formula, symmetry, experimental value, method, remark, volume [Å³ per atom]
Sc5Si3, P63/mcm, -, r²SCAN0, -, 19.5
tetragonal Br6 Te1 Tl2, "P4/mnc, no. 128", volume = 33.10 Å³/atom (diffraction), HSE06+D3, D3 may have made this false, 32.3
tetragonal Au2 Er1, "I4/mmm, no. 139", volume = 19.94 Å³/atom (diffraction), "MACE-MPA-0 (a learned potential that was trained on PBE), at its own relaxed structure and not DFT's", -, 20.9
TiP-type MoC, -, -, PBE0, -, 10.2
Ti2GeC MAX phase, P63/mmc, -, HSE06+D3, -, 12.5
monoclinic Cl4 Ta1, "C2/m, no. 12", volume = 24.57 Å³/atom (diffraction), "PET-OMATPES (a learned potential that was trained on r²SCAN), at its own relaxed structure and not DFT's", -, 26.0
GdCd4O(BO3)3, Cm, "volume = 12.04 Å³/atom (293 K, diffraction)", RPBE, -, 13.0
cotunnite-type SrH2, "Pnma, no. 62", "volume = 14.93 Å³/atom (293 K, diffraction)", "PET-OMat (a learned potential that was trained on PBE), at its own relaxed structure and not DFT's", -, 14.9
orthorhombic OsB2, Pmmn, volume = 9.14 Å³/atom (diffraction), DFT-PBEsol, -, 9.1
hexagonal B4 W1, "P6_3/mmc, no. 194", -, revPBE, -, 8.4
trigonal Ba1 Cu2 Ge1 S4, "P3_121, no. 152", Ba1 Cu2 Ge1 S4 (P31): volume = 21.65 Å³/atom (diffraction), revPBE+D3, -, 20.9
defect chalcopyrite HgGa2Se4, "I-4, no. 82", -, vdW-DF3-opt2, -, 25.8
CrB-type ZrPt, -, ZrPt (Pm-3m): volume = 18.13 Å³/atom (diffraction), optB86b-vdW, -, 19.0
MnSiO3 clinopyroxene, -, volume = 11.39 Å³/atom (diffraction), HSE06+D3, D3 may have made this false, 11.2
orthorhombic Cs1 O6 Sc1 Se2, "Pnma, no. 62", "volume = 17.12 Å³/atom (298 K, diffraction)", DFT-PBE, -, 18.5
triclinic Al4 B14 Ba6 O33, "P-1, no. 2", "volume = 12.44 Å³/atom (290 K, diffraction)", rev-vdW-DF2, -, 12.6
wolframite-type NiWO4, -, volume = 10.65 Å³/atom (diffraction), PBE+D3, -, 10.6
tetragonal Eu1 Se2, "I4/mcm, no. 140", -, DFT-r2SCAN, -, 26.1
orthorhombic PdS2, Pbca, volume = 18.99 Å³/atom (diffraction), DFT-HSE06, -, 22.1
α-Mg3Sb2, -, volume = 26.18 Å³/atom (diffraction), optB86b-vdW, -, 26.1
alpha-SrTa2O6, -, volume = 13.12 Å³/atom (diffraction), rev-vdW-DF2, -, 13.2
cubic Gd1 In3, "Pm-3m, no. 221", -, r²SCAN+rVV10, -, 24.4
EuZn2P2, P-3m1, -, vdW-DF2, -, 21.9
orthorhombic Cs1 Gd1 Hg1 Se3, "Cmcm, no. 63", "volume = 30.58 Å³/atom (153 K, diffraction)", revPBE, -, 35.1